At the PET-OMat-S (machine-learned potential) level, rhombohedral Ba<sub>2</sub>ZnCuAl<sub>6</sub> in R-3m, No. 166 shows a volume of 23.4 Å3/atom.

At the GAM level, tetragonal RhAlCu<sub>6</sub> in P4/mmm, No. 123 shows a volume of 13.0 Å3/atom.

Experiment gives TaS2 (Fmm2) a volume of 35.06 Å³/atom (diffraction). According to r²SCAN+D3(BJ), 3R-TaS<sub>2</sub> in R3m, No. 160 has a volume of 19.4 Å3/atom.

At the hybrid DFT (HSE06) level, tetragonal BaMgO<sub>2</sub> in P4/mmm, No. 123 shows a volume of 16.5 Å3/atom.

According to DFT (PBEsol), tetragonal Ru<sub>2</sub>NiAl<sub>3</sub> in P4/mmm, No. 123 has a volume of 12.8 Å3/atom.

At the DFT (r2SCAN) level, tetragonal Hf<sub>2</sub>Zr<sub>2</sub>CN<sub>3</sub> in P4/mmm, No. 123 shows a volume of 12.1 Å3/atom.

At the DFT (r2SCAN) level, CdInPS in R3m (-2.4% uniaxial strain along [0001]) shows a volume of 25.3 Å3/atom.

At the DFT (r2SCAN) level, orthorhombic K<sub>2</sub>Al<sub>2</sub>Po<sub>3</sub>Te in Fmm2, No. 42 shows a volume of 34.7 Å3/atom.

According to DFT (PBEsol), Pt2SeS in Fmmm has a volume of 19.8 Å3/atom.

In the lab, unstrained V3Au (Pm-3m) shows a volume of 15.57 Å³/atom (diffraction). At the PET-MAD-S 1.6 (machine-learned potential) level, A15 V<sub>3</sub>Au in Pm-3n, No. 223 (biaxial ε<sub>∥</sub> = -1.6%, (110) plane) shows a volume of 14.0 Å3/atom.

According to r²SCAN+rVV10, rhombohedral NiZrO<sub>3</sub> in R-3, No. 148 (biaxial ε<sub>∥</sub> = +1.5%, (10-10) plane) has a volume of 11.4 Å3/atom.

Measurements on unstrained TaPd2 (Immm) find a volume of 15.36 Å³/atom (diffraction). According to DFT (PBEsol), orthorhombic TaPd<sub>2</sub> in Cmcm, No. 63 (biaxial ε<sub>∥</sub> = -0.8%, (001) plane) has a volume of 15.4 Å3/atom.

According to optB86b-vdW, tetragonal Sn<sub>5</sub>Ge<sub>4</sub>Si in I-4, No. 82 has a volume of 29.2 Å3/atom.

At the rVV10 level, trigonal Hf<sub>2</sub>ZrS<sub>3</sub>Se<sub>3</sub> in P3m1, No. 156 (at p = 1 GPa) shows a volume of 23.7 Å3/atom.

At the DFT-LDA level, tetragonal CdMgPt<sub>2</sub>Al in I-4m2, No. 119 shows a volume of 17.3 Å3/atom.

At the DFT-LDA level, orthorhombic GeSi<sub>5</sub>C<sub>2</sub> in Amm2, No. 38 shows a volume of 14.8 Å3/atom.

According to SevenNet-l3i5 (machine-learned potential), hexagonal LaPd<sub>2</sub>Al in P6<sub>3</sub>/mmc, No. 194 has a volume of 20.9 Å3/atom.

According to rVV10, monoclinic TiSnSe<sub>4</sub> in C2/m, No. 12 (biaxial ε<sub>∥</sub> = -1.2%, (100) plane) has a volume of 24.8 Å3/atom.

At the PBEsol+D3(BJ) level, rhombohedral MgGa<sub>4</sub>As<sub>4</sub>Se in R3m, No. 160 shows a volume of 23.1 Å3/atom.

According to PET-OMAD-S (machine-learned potential), orthorhombic Zn<sub>4</sub>SSe<sub>2</sub>Te in Pmm2, No. 25 has a volume of 22.8 Å3/atom.

According to DFT (r2SCAN), tetragonal K<sub>3</sub>InI<sub>4</sub> in I4/mmm, No. 139 (+3% [100] uniaxial strain) has a volume of 45.1 Å3/atom.

According to DFT (r2SCAN), MgZn4Te5 in I-4 has a volume of 29.6 Å3/atom.

According to PBEsol+U, cubic La<sub>3</sub>GaC in Pm-3m, No. 221 has a volume of 26.6 Å3/atom.

Experiment gives unstrained BaSi2 (P6/mmm) a volume of 26.87 Å³/atom (diffraction). At the SevenNet-0 (machine-learned potential) level, hexagonal BaSi<sub>2</sub> in P6/mmm, No. 191 (biaxial ε<sub>∥</sub> = -2%, (11-20) plane) shows a volume of 25.4 Å3/atom.